Simulation summary

formula; space group; case; expt.; functional; remark; result
BTaC2; R3m, no. 160; -; -; PBE; doubtful: the gap is so narrow that the bands may be crossed or inverted; calculated electronic band gap 0.09 eV
MnSeO4; Cmcm, no. 63; -; ordered moment 4.76 μB (α, NiSO4 type, for Mn, 5 K, neutron diffraction); LDA+U; -; largest local magnetic moment (spin contribution) 4.489 μB
CuNi; P-6m2, no. 187; -1% (0001) biaxial strain; -; MEAM (force field); -; "strain energy per atom 2.662 meV/atom; average in-plane normal stress (+ tensile, − compressive) -3.867 GPa"
Al2In5PAs6; Imm2, no. 44; -; -; PBE0; -; calculated direct gap Eg,dir 1.527 eV
NiClI; -; two-dimensional structure, +2.4% in-plane biaxial strain; -; PBE; doubtful; largest local magnetic moment (spin contribution) 1.349 μB
CuSbSeTe; P3m1, no. 156; -; -; SevenNet-l3i5 (machine-learned potential); -; atomic volume 27.1 Å^3/atom
ScGaN2; R-3m; on the lattice of ScInN2; -; PBE; without LO-TO splitting; highest phonon wavenumber at q = 0 (without LO–TO splitting) 510 cm-1
Sn4Co6YLa; P6/mmm, no. 191; -; -; PBE; -; atomic volume 17.9 Å^3/atom
InGaS2; P63mc; -; -; r2SCAN+rVV10; -; CBM effective mass 0.19 mₑ
Li3MoI6; Fm-3m; at 15 GPa; -; PBEsol; -; "lattice parameter a 9.979 angstrom; ρ_calc 5.870 g/cm^3; average nearest-neighbor distance ⟨dNN⟩ 2.669 angstrom; average distance from the I site to its 2 nearest neighbors 2.495 angstrom"
V3Ta2CN4; I4/mmm, no. 139; -; -; PET-MAD-S 1.6 (machine-learned potential); -; "GH 142.5 GPa; isotropic Young's modulus in the Voigt–Reuss–Hill (VRH) scheme 364.6 GPa; single-crystal elastic constant C11 454.9 GPa; single-crystal elastic constant C12 283.5 GPa; single-crystal elastic constant C13 108.8 GPa; single-crystal elastic constant C33 570.5 GPa"
ordered CuTlS0.5Se1.5; C2, no. 5; -; -; LDA; doubtful; DOS near EF (about ±0.2 eV) 0.081 states/eV per atom
HfSSe; P3m1, no. 156; under uniaxial strain of -3% in the [0001] direction; -; rev-vdW-DF2; without LO-TO splitting; highest phonon wavenumber at q = 0 (without LO–TO splitting) 302 cm-1
FeB-type TiSi; -; under uniaxial strain of -1.5% in the [010] direction; -; r2SCAN; without LO-TO splitting; highest phonon wavenumber at q = 0 (without LO–TO splitting) 474 cm-1
alpha-Ge; -; -; highest zone-centre phonon 301 cm⁻¹ (Raman spectroscopy); r2SCAN; without LO-TO splitting; highest phonon wavenumber at q = 0 (without LO–TO splitting) 299 cm-1
NiAs-type MoN; -; +0.75% (0001) biaxial strain; -; LDA; -; "DOS near EF (about ±0.2 eV) 0.454 states/eV per atom; average vF 7.074 10⁵ m/s"